compound  symmetry  case  experiment  functional  remark  result
Ga2Cu2Sr  No. 129  -  -  AM05+U+SOC  -  density of states within about 0.2 eV of the Fermi energy 0.485 states/eV per atom
CaPb2S3  P-3m1  -  -  PBEsol  -  E_f -1.1 eV atom⁻¹
AuPd3Zr4  No. 6  -  -  MACE-MPA-0 (machine-learned potential)  -  average volume per atom 20 Å³/atom
TlNbF8  Amm2  -  -  PBEsol  -  mass per unit volume 5.431 g/cc; avg. NN distance r_NN 1.994 angstrom; lattice parameter a 7.143 angstrom; cell length b 6.514 angstrom; lattice constant c 5.905 angstrom; mean bond length between the Tl site and its 6 nearest neighbours 2.195 angstrom
SnAuCu  No. 139  -  -  SevenNet-l3i5 (machine-learned potential)  -  average volume per atom 19 Å³/atom
GaCd2CuSe4  No. 31  -  -  PBEsol  -  calculated E_g^dir 0.183 eV
CaO6Br2  No. 15  -  -  PBEsol  doubtful: two programs disagree under PBEsol  CBM effective mass 0.98 m₀
ZnLiNaTe2  No. 156  +1.5% biaxial strain in the (0001) plane  -  HSE06  -  CBM effective mass 0.14 m₀
MnAl (manganese aluminum)  No. 221  +0.5% biaxial strain in the (110) plane  -  r2SCAN-L  -  average volume per atom 13 Å³/atom
RuFeLaBaO6  No. 112  -  -  PBEsol  -  density of states within about 0.4 eV of the Fermi energy 0.539 states/eV per atom; spin polarisation near the Fermi level -14.23 %; maximum site-projected spin moment 3.346 μB
CuNpSbO  No. 129  +1.8% shear strain between [110] and [001]  -  WC  -  total magnetic moment per atom 0.8 μB per atom
Zr5Tl  Cmmm  +0.8% biaxial strain in the (010) plane  -  OFR2  -  density of states within about 0.2 eV of the Fermi energy 1.197 states/eV per atom
MnNi5Cu2  I4/mmm  -  -  PBEsol  -  total magnetic moment per atom 0.6 μB per atom
Fe3Ta  No. 225  -  -  PBEsol+SOC  -  calculated band gap 0.0 eV
tausonite (strontium titanium trioxide)  -  +2.4% biaxial strain in the (111) plane  unstrained SrTiO3 (perovskite, Pm-3m): band gap = 3.3 eV  HSE06  -  calculated band gap 3.1 eV
Ca4TiSiO8  Cmmm  -  -  vdW-DF2  doubtful  CBM effective mass 1.18 m₀
BiLuBa2O6  No. 12  -  -  sX-LDA  -  calculated band gap 3.4 eV
GaNi2Co  No. 123  -  -  MS-B86bl  -  total magnetic moment per atom 0.5 μB per atom
TiNi  No. 157  +2% uniaxial strain along [0001]  -  TASK  -  total magnetic moment per atom 0.1 μB per atom
BiHgBaNa  No. 216  +1.5% biaxial strain in the (111) plane  -  PBEsol  doubtful  hole conductivity effective mass (directional harmonic mean) 0.183 m₀
WPtCu  I4mm  -  -  AM05  -  density of states within about 0.2 eV of the Fermi energy 0.469 states/eV per atom; average band velocity magnitude at E_F 4.633 10⁵ m/s
Bi6CaSr  No. 65  Cmmm order  -  PBEsol  -  mass per unit volume 9.445 g/cc; avg. NN distance r_NN 3.448 angstrom; lattice parameter a 6.968 angstrom; cell length b 20.80 angstrom; lattice constant c 10.05 angstrom
Pb4GeS4Se  No. 160  -  -  r2SCAN  -  mass per unit volume 7.100 g/cc; avg. NN distance r_NN 2.868 angstrom; lattice parameter a 4.164 angstrom; lattice constant c 51.81 angstrom; mean bond length between the Pb site and its 6 nearest neighbours 2.996 angstrom
BaNaP  No. 216  -  -  PBEsol  doubtful  hole conductivity effective mass (directional harmonic mean) 1.302 m₀
rutile tungsten(IV) oxide  -  -1% biaxial strain in the (100) plane  unstrained WO2 (P21/c): volume = 11.09 Å³/atom (diffraction)  PBEsol  -  average volume per atom 11 Å³/atom
ε-tellurium(IV) iodide  -  -1.2% biaxial strain in the (001) plane  -  HSE06+D3  -  perpendicular strain ε_⊥ along the (001) normal 0.763 %
InLa6Ge2  No. 189  on the lattice of La6InSn2  -  HSE06  -  density of states within about 0.2 eV of the Fermi energy 0.840 states/eV per atom
Zn2Si2PSb2As  No. 5  +4.5% biaxial strain in the (001) plane  -  HSE06  -  average volume per atom 25 Å³/atom
Al5N2PAs2  No. 44  -  -  PBEsol  -  density of states within about 0.2 eV of the Fermi energy 0.054 states/eV per atom
Ni2PdPtFe4  No. 65  at 2.5 GPa  -  PBEsol  -  density of states within about 0.2 eV of the Fermi energy 0.606 states/eV per atom; spin polarisation near the Fermi level -44.44 %; maximum site-projected spin moment 2.683 μB; m_L (most magnetic element) 0.050 μB
AlZr6Mg  No. 38  -  -  MS-PBEl  -  density of states within about 0.4 eV of the Fermi energy 0.900 states/eV per atom
C14H4S12  P21  -2.4% uniaxial strain along [100], other dimensions held  -  GW (G0W0@r2SCAN)  -  calculated band gap 2.9 eV